Compound; Symmetry; Method; Volume [Å³/atom]; measured
Hf5Si3; Pnma, no. 62; r2SCAN; 19; -
Ca7GeTe8F48; R3m, no. 160; r2SCAN0; 19; -
K3SnCl5; P21/c, no. 14; r2SCAN; 30; -
Ti4Hg2C2N; P-3m1, no. 164; r2SCAN; 13; -
Ac3B3N; P-1; r2SCAN; 21; -
Sr4PdSe3; R-3m, no. 166; r2SCAN; 31; -
SrAl2C2; I4/mmm; r2SCAN; 15; -
Li3YB2N4; P-3m1, no. 164; r2SCAN; 11; -
KNaNb2O6; P4mm; HSE06; 13; -
BaYCuTe3; Cmcm, no. 63; r2SCAN; 32; volume = 30.44 Å³/atom (diffraction)
SmFeC2; Amm2, no. 38; r2SCAN; 13; -
PtCu8; P-1, no. 2; r2SCAN; 12; -
NaVO3; Cmcm, no. 63; r2SCAN+U+rVV10; 14; NaVO3 (Cc): volume = 13.74 Å³/atom (diffraction)
GaZr2AsTeS; P-4m2, no. 115; r2SCAN; 21; -
TiMoTe4; Pm, no. 6; r2SCAN+D4; 27; -
MgPdAu6; Fm-3m; r2SCAN; 17; -